Calculated properties

Compound; Symmetry; System; expt.; Method; Remark; Calculated Eg [eV]
beta-Ga₂O₃; C2/m, No. 12; -; band gap = 4.85 eV (beta, monoclinic); HSEsol; -; 4.29
erbium aluminum garnet (Al₅Er₃O₁₂); -; -; -; PBE0; 4f levels left out; 7.22
γ-CuI; -; geometry optimized at the r²SCAN+rVV10 level; band gap = 3.1 eV (zincblende); HLE17; -; 2.54
B2 CsI; -; -; band gap = 6.4 eV (B2 (CsCl type), at zero pressure); r2SCANh; -; 5.03
stannite Cu₂GeSe₄Zn; -; -; Cu2GeSe4Zn (tetragonal): band gap = 1.63 eV; r2SCAN0; -; 1.81
cotunnite (Cl₂Pb); Pnma, No. 62; geometry optimized at the r²SCAN+rVV10 level; band gap = 4.86 eV (orthorhombic, 5 K, from n=1 and n=2 excitons, assumed hydrogenic, exciton series); QSGW; -; 6.44
BeBr2; Ibam; -; -; PBE0; -; 7.14
chalcopyrite As₂GeZn; I-42d, No. 122; using the r²SCAN-relaxed structure; band gap = 1.15 eV (chalcopyrite, at Γ); HISS; -; 1.39
KH; Fm-3m; -; -; PBE0; -; 5.21
K₂Mn(SO₄)₂·2H₂O; P-1, No. 2; r2SCAN+U relaxed structure; -; HSE06; -; 5.90
AuCl₄Rb; C2/c, No. 15; -; optical gap = 2.37 eV (layered ABX4 type, monoclinic, powder absorption spectroscopy); B3LYP; -; 3.51
lacunar spinel GaS₈V₄; F-43m, No. 216; -; band gap = 0.2 eV (single crystal, 300 K, extrapolation of the optical conductivity edge); HSEsol; -; 0.83
monoclinic O₃W; P2₁/c, No. 14; -; band gap = 2.7 eV (indirect); optB88-vdW; -; 1.78
7M-Ca₂O₇Ta₂; -; -; -; r2SCAN+rVV10; -; 3.85
Br₅Pb₂Rb; I4/mcm, No. 140; geometry optimized at the r²SCAN+rVV10 level; optical gap = 3.36 eV (tetragonal (NH4)Pb2Br5 type, powder, 300 K, diffuse reflectance UV-Vis); evGW0; -; 4.88
wolframite-type MgWO4; P2/c; on the r2SCAN structure; optical gap = 4.17 eV (at an unstated temperature, by ultraviolet–visible spectroscopy, on a sample made by solid-state reaction); evGW0; -; 5.70
CsYZnSe3; Cmcm; -; band gap = 2.41 eV ((010) face, optical); r2SCANh; -; 3.22
Cr; Im-3m; -; band gap = 0 eV (bcc, a metal, no gap); HSEsol; -; 0.00
calcite-type GaBO3; R-3c; on the r2SCAN structure; -; G0W0 from PBE; -; 6.83
O₂Th; Fm-3m, No. 225; using the r²SCAN-relaxed structure; band gap = 5.4 eV (fluorite (cubic), single crystal, spectroscopic ellipsometry); G0W0 from PBE; -; 6.62
Bi₂Cl₈Hg₃S₂; C2/m, No. 12; geometry optimized at the r²SCAN+rVV10 level; band gap = 3.26 eV (optical measurement); r2SCAN with spin-orbit coupling; -; 2.80
orthorhombic perovskite O₃ScSm; -; -; O3ScSm (Pnma): band gap = 5.55 eV (film, ellipsometry); r2SCAN0; 4f levels left out; 7.43
CsErTe₃Zn; Cmcm, No. 63; geometry optimized at the r²SCAN+rVV10 level; band gap = 2.12 eV (orthorhombic, approximate); G0W0 from r2SCAN; 4f levels left out; 2.74
spinel CdIn₂O₄; Fd-3m, No. 227; -; -; vdW-DF2; -; 0.67